Computed values

At the r2SCAN meta-GGA level, Pt₂Au₂IrO₅ [Pmn2₁, orthorhombic] shows a volume of 13 Å³ per atom.
According to r2SCAN+U, MnO2 [I41/amd] has a volume of 10 Å³ per atom. Measurements on MnO2 (P42/mnm) find a volume of 9.25 Å³/atom (diffraction).